DFT results

Task: estimate the PET-OMat-S (machine-learned potential) result for the (001) surface of TaGeSi [C2] (13.3 Å film).
Answer: surface formation energy 1.67 J m⁻²

Task: estimate the LDA result for the C11b Ti2Pd (110) surface (d_slab = 11.0 Å) (remark: doubtful: it includes the strain energy of another functional's geometry).
Answer: surface formation energy 2.39 J m⁻²

Task: estimate the PBE+D3(BJ) result for the BaZnAsF (100) surface [P4/nmm] (d_slab = 8.4 Å) (remark: doubtful: it includes the strain energy of another functional's geometry).
Answer: surface formation energy 0.77 J m⁻²

Task: estimate the rVV10 result for the face-centered cubic Pt (001) surface (d_slab = 6.0 Å) (remark: doubtful: it includes the strain energy of another functional's geometry).
Answer: surface formation energy 2.03 J m⁻²
In experiments on Pt (Fm-3m), the mean surface energy is 2.49 J/m² (by extrapolating the liquid's surface tension to 0 K).

Q: What does r²SCAN give for the (10-11) surface of Ta2NbC3 [P-62m] (10.0 Å film) (remark: doubtful: it includes the strain energy of another functional's geometry)?
A: The surface formation energy is 2.17 J m⁻².

Task: estimate the GGA-PBEsol result for the (110) surface of NbW4 [I4/mmm] (9.0 Å film).
Answer: surface formation energy 3.36 J m⁻²

Task: estimate the vdW-DF-cx result for the (110) surface of rock-salt TaC [Fm-3m] (6.3 Å film) (remark: doubtful: it includes the strain energy of another functional's geometry).
Answer: surface formation energy 3.85 J m⁻²
In experiments on TaC (phase not stated), the mean surface energy is 1.29 J/m² (1373 K).

Q: What does PET-OMat-S (machine-learned potential) give for the NbMoAs4 (100) surface [C2/m] (d_slab = 4.2 Å)?
A: The surface formation energy is 0.43 J m⁻².